Simulation summary

## Cl3 Ga1 (space group P-1)
r2SCAN+D3(BJ) results
lattice constant a: 6.761 Å
lattice constant b: 6.841 Å
lattice constant c: 6.846 Å
density: 2.566 g/cm³
mean distance to the nearest neighbour: 2.159 Å
shortest distance from Ga to its first shell of neighbours: 2.105 Å
lab value: density = 2.47 g/cm³ (triclinic)

## Ba4 O12 Ru2 Ta1 Zr1 (space group R-3m), biaxially strained by -0.5% in the (0001) plane
PBEsol results
largest spin moment on one atom: 0.870 μB
energy relative to the unstrained cell: 0.489 meV/atom
mean in-plane stress, positive in tension: -1.117 GPa

## Ti4Pd (space group I4/mmm)
PBEsol results
volume: 16 Å³/atom

## C1 Hf1 Si1 W1 (space group R3m)
LDA results
remark: doubtful: the average over energy may be far from the value at the Fermi level itself, and can even change the other way
density of states within about 0.2 eV of the Fermi level: 0.311 states/eV per atom

## O4 Pb3 (space group Pbam), biaxially strained by +1% in the (001) plane
HSE06 results
volume: 18 Å³/atom
lab value: unstrained O4 Pb3 (P42/mbc): volume = 18.20 Å³/atom (293 K, diffraction)

## Co2 Si3 Ti1 Zr2 (space group Cmc2₁), biaxially strained by +2% in the (001) plane
BEEF-vdW results
calculated band gap: 0.0 eV

## F2 I1 Na1 Sn1 (space group P2₁/m)
HSE06 results
volume: 24 Å³/atom

## C26H10F4S4 (space group P21/c), at 0.5 GPa
PET-MAD-S 1.6+D3(BJ) (machine-learned potential) results
lowest optical phonon at the zone centre (negative if imaginary): 18.62 cm⁻¹

## ordered TiSi₀.₅Ge₀.₅O₄ (space group Pmma)
PBEsol+U results
calculated band gap: 1.5 eV

## Co3 Ge2 (space group R-3m)
v2-sregTM results
magnetic moment: 0.3 μB/atom

## As2 Li1 Pd1 Sr2 (space group P-6m2)
LDA results
density of states within about 0.2 eV of the Fermi level: 0.555 states/eV per atom

## As2 Pd1 Pt1 Tm2 (space group P-4m2)
PET-OMat-S (machine-learned potential) results
bulk modulus: 105 GPa

## Sc2CoSiGe (space group C2/m)
optB88-vdW results
density of states within about 0.2 eV of the Fermi level: 0.638 states/eV per atom

## Hf1 Rh5 (space group Cmmm), biaxially strained by +3% in the (100) plane
PBEsol results
density of states within about 0.2 eV of the Fermi level: 1.196 states/eV per atom
energy relative to the unstrained cell: 26.79 meV/atom
mean in-plane stress, positive in tension: 9.399 GPa

## O2 V1 (space group I4₁/amd)
BEEF-vdW results
magnetic moment: 0.3 μB/atom

## Mg4CoSTe4 (space group I-4)
PET-OMat-S (machine-learned potential) results
formation energy: -0.7 eV/atom

## Ni8AuAgSn2 (space group P3m1)
TM results
density of states within about 0.4 eV of the Fermi level: 1.035 states/eV per atom

## Ir2 Ni6 Pd1 Ru3 (space group Pmm2)
PET-OMat-S (machine-learned potential) results
bulk modulus: 229 GPa

## Ga2 S7 Si2 (space group C2/m)
r2SCAN results
shear modulus (Hill average): 21.70 GPa
Young's modulus (Hill average): 57.59 GPa
Poisson's ratio (Hill average): 0.327
longitudinal speed of sound in a polycrystal: 5.375 km/s
transverse speed of sound in a polycrystal: 2.727 km/s

## Au2 Co1 In1 Sn1 (space group P3m1), non-spin-polarized
PBEsol results
lattice constant a: 4.458 Å
lattice constant c: 5.420 Å
density: 12.22 g/cm³
mean distance to the nearest neighbour: 2.655 Å

## Cd1 Pd5 (space group C2/m)
PET-OMat-S (machine-learned potential) results
bulk modulus: 142 GPa

## As6 Cd6 Ra1 Sr2 (space group P-31m)
SCAN results
remark: doubtful: it includes the strain energy of another functional's geometry
formation energy: -0.7 eV/atom

## ordered SrPdGe₀.₅Si₀.₅ (space group P4mm)
vdW-DF2 results
density of states within about 0.2 eV of the Fermi level: 0.729 states/eV per atom

## CO₂ phase I
LDA results
remark: doubtful: it includes the strain energy of another functional's geometry
formation energy: -1.4 eV/atom